First-principles data

As measured, MgSiO3 (Pbca) has a volume of 10.41 Å³/atom (diffraction). Within MACE-MPA-0 (machine-learned potential), MgSiO3 in C2/m is found to have an average volume per atom of 10 A^3/atom. Within PBE, Pd$_3$In in Pm$\bar{3}$m is found to have an average volume per atom of 17 A^3/atom. Within PBEsol, TiMoN in Imma is found to have an average volume per atom of 12 A^3/atom. ZnCdAl$_4$O$_8$ in F$\bar{4}$3m was studied in PBE, where its average volume per atom equals 10 A^3/atom. AlGa$_7$N$_8$ in P3m1 was studied in PBEsol, where its average volume per atom equals 11 A^3/atom. CaCu$_5$ in P6/mmm was studied in PBEsol, where its average volume per atom equals 15 A^3/atom. Experimentally, MoTe2 (P63/mmc) has a volume of 24.96 Å³/atom (diffraction). Within r2SCAN+rVV10, 3R-MoTe2 in R3m is found to have an average volume per atom of 26 A^3/atom. Si$_2$CGe in R3m was studied in MACE-MPA-0 (machine-learned potential), where its average volume per atom equals 16 A^3/atom. Within MACE-MPA-0 (machine-learned potential), MgZnO$_2$ in Pmmm is found to have an average volume per atom of 10 A^3/atom. Experiment gives HfSiO4 (I41/amd) a volume of 10.73 Å³/atom (diffraction). Within SevenNet-0 (machine-learned potential), HfSiO$_4$ in Cmmm is found to have an average volume per atom of 10 A^3/atom. Within GFN1-xTB (tight binding), Ag4I3Br in Pm-3m is found to have an average volume per atom of 28 A^3/atom. K$_2$Na$_2$SiGeAs$_4$ in C2 was studied in PBE, where its average volume per atom equals 29 A^3/atom. As measured, Al2Cu (I4/mcm) has a volume of 14.96 Å³/atom (diffraction). Within EAM (force field), C16 Al$_2$Cu is found to have an average volume per atom of 15 A^3/atom. Within r²SCAN, Th4AsP3Te4 in I-42m is found to have an average volume per atom of 27 A^3/atom. As measured, GaP (F-43m) has a volume of 20.24 Å³/atom (diffraction). Within MACE-MPA-0 (machine-learned potential), GaP in C2/m is found to have an average volume per atom of 21 A^3/atom. Li$_2$Sb$_2$SeS$_3$ in P1 was studied in PET-OMat-S (machine-learned potential), where its average volume per atom equals 23 A^3/atom. CsRbClBr in P4mm was studied in PBEsol, where its average volume per atom equals 34 A^3/atom. In experiments on HfO2 (P21/c), the volume is 11.53 Å³/atom (diffraction). HfO2 in P42/nmc was studied in PBE, where its average volume per atom equals 11 A^3/atom. Within revPBE+D3(BJ), Rb$_2$AgInBr$_5$Cl in I4mm is found to have an average volume per atom of 32 A^3/atom. InGaP$_2$ in P3m1 was studied in rSCAN, where its average volume per atom equals 23 A^3/atom. HfZr2N4 in I-42d was studied in PET-OMat-S (machine-learned potential), where its average volume per atom equals 16 A^3/atom. Ba$_2$ZrMnO$_6$ in P4/mmm was studied in PBE (remark: not the ground state), where its average volume per atom equals 14 A^3/atom. Within r²SCAN, In$_2$AlAsSb$_2$ in F222 is found to have an average volume per atom of 25 A^3/atom. Within SevenNet-l3i5+D3(BJ) (machine-learned potential), ilmenite ZnSnO$_3$ is found to have an average volume per atom of 12 A^3/atom. In2PAs in Pmn21 was studied in PBE, where its average volume per atom equals 28 A^3/atom. 3R-MoSe$_2$ in R3m was studied in PBE+D3(BJ), where its average volume per atom equals 20 A^3/atom. Within revPBE, Al3GaSb2As2 in Cmm2 is found to have an average volume per atom of 27 A^3/atom. Within MACE-MPA-0 (machine-learned potential), Ca$_4$Se$_3$SO$_{12}$ in Pm is found to have an average volume per atom of 15 A^3/atom. Within PET-MAD-S 1.6 (machine-learned potential), YScInN3 in Amm2 is found to have an average volume per atom of 15 A^3/atom. Nb4P4SeS3 in C2 was studied in PBEsol, where its average volume per atom equals 16 A^3/atom. CsKAg2TiTe4 in Pma2 was studied in PET-OMat-S+D3(BJ) (machine-learned potential), where its average volume per atom equals 33 A^3/atom. Measurements on GeO2 (P3221) find a volume of 13.53 Å³/atom (diffraction). alpha-quartz GeO$_2$ was studied in rigid-ion Morse (force field), where its average volume per atom equals 17 A^3/atom.